Calculated properties

Compound & Space group & System & lab value & Functional & Result \\
\hline
WSn3S6Te2 & P3m1 & - & - & r2SCAN+rVV10 & density 5.837 g/cm^3; average nearest-neighbor distance 2.636 Å; a 3.521 Å; unit-cell parameter c 26.16 Å; average distance from the Sn site to its 6 nearest neighbors 2.703 Å \\
HfZrO$_4$ (hafnium zirconate) & Pc & - & - & DFT (r2SCAN) & density 8.202 g/cm^3; average nearest-neighbor distance 2.064 Å; a 5.079 Å; b lattice parameter 5.052 Å; unit-cell parameter c 5.266 Å; angle between the a and c axes of the conventional cell 90.17 ° \\
RbLuS$_2$ & P6$_3$/mmc & - & - & DFT (r2SCAN) & density 5.163 g/cm^3; average nearest-neighbor distance 2.859 Å; a 3.971 Å; unit-cell parameter c 15.29 Å; average distance from the Lu site to its 6 nearest neighbors 2.711 Å \\
Ge$_4$Se$_3$S & Cm & - & - & DFT (PBEsol) & density 4.424 g/cm^3; average nearest-neighbor distance 2.491 Å; a 14.93 Å; b lattice parameter 3.604 Å; unit-cell parameter c 10.78 Å; angle between the a and c axes of the conventional cell 133.6 ° \\
CdSb2 & I4122 & - & - & DFT (r2SCAN) & density 6.137 g/cm^3; average nearest-neighbor distance 2.865 Å; a 8.712 Å; unit-cell parameter c 5.076 Å; average distance from the Sb site to its 4 nearest neighbors 2.878 Å \\
Ba2SrLa3Ca6 & I4mm & - & - & DFT (r2SCAN) & density 3.064 g/cm^3; average nearest-neighbor distance 3.839 Å; a 6.204 Å; unit-cell parameter c 28.71 Å; average distance from Sr to its 14 nearest neighbors 4.130 Å; average distance from La to its 14 nearest neighbors 4.079 Å \\
ZnSc$_4$C$_2$S & P$\bar{6}$m2 & - & - & DFT (PBEsol) & density 3.925 g/cm^3; average nearest-neighbor distance 2.418 Å; a 3.352 Å; unit-cell parameter c 13.10 Å; average distance from the Zn site to its 12 nearest neighbors 3.208 Å \\
Al$_3$N$_2$As & I$\bar{4}$m2 & - & - & DFT (r2SCAN) & density 3.724 g/cm^3; average nearest-neighbor distance 2.020 Å; a 3.433 Å; unit-cell parameter c 13.91 Å; average distance from the As site to its 4 nearest neighbors 2.337 Å \\
Li$_2$PdO$_3$ & C2/m & - & a = 5.121, b = 8.844, c = 5.109 Å (X-ray powder diffraction, on the paper's own axes) & DFT (r2SCAN) & density 5.179 g/cm^3; average nearest-neighbor distance 2.032 Å; a 5.111 Å; b lattice parameter 8.839 Å; unit-cell parameter c 5.074 Å; angle between the a and c axes of the conventional cell 109.7 ° \\
CrPtS$_2$ & R$\bar{3}$m & - & - & DFT (PBEsol) & density 8.964 g/cm^3; average nearest-neighbor distance 2.255 Å; a 2.995 Å; unit-cell parameter c 22.26 Å; average distance from the Pt site to its 2 nearest neighbors 2.253 Å \\
NiSi & C2/m & - & NiSi (Pnma): density 5.93 g/cm³ & DFT (r2SCAN) & density 5.821 g/cm^3; average nearest-neighbor distance 2.270 Å; a 6.326 Å; b lattice parameter 3.868 Å; unit-cell parameter c 4.501 Å; angle between the a and c axes of the conventional cell 115.9 ° \\
In$_3$NPSb & P1 & - & - & DFT (r2SCAN) & density 5.810 g/cm^3; average nearest-neighbor distance 2.358 Å; average distance from Sb to its 4 nearest neighbors 2.794 Å \\
Sr$_3$InO & Pm$\bar{3}$m & under biaxial strain of +2% in the (001) plane & - & DFT (r2SCAN) & density 4.603 g/cm^3; average nearest-neighbor distance 2.802 Å; smallest first-neighbour distance of strontium 2.523 Å; maximum first-shell bond length around strontium 2.653 Å; out-of-plane strain normal to (001) -2.988 % \\
MgZrAu$_2$ & P6$_3$/mmc & - & - & DFT (r2SCAN) & density 10.99 g/cm^3; average nearest-neighbor distance 2.766 Å; a 4.564 Å; unit-cell parameter c 8.530 Å; average distance from the Zr site to its 8 nearest neighbors 2.955 Å \\
GaIn4As3Sb2 & R3m & - & - & DFT (r2SCAN) & density 5.539 g/cm^3; average nearest-neighbor distance 2.628 Å; a 4.388 Å; unit-cell parameter c 53.79 Å; average distance from the In site to its 4 nearest neighbors 2.706 Å \\
InAlSSe & Pm & - & - & HSE06+D3 & density 4.027 g/cm^3; average nearest-neighbor distance 2.426 Å; a 6.594 Å; b lattice parameter 3.791 Å; unit-cell parameter c 8.661 Å; angle between the a and c axes of the conventional cell 105.6 ° \\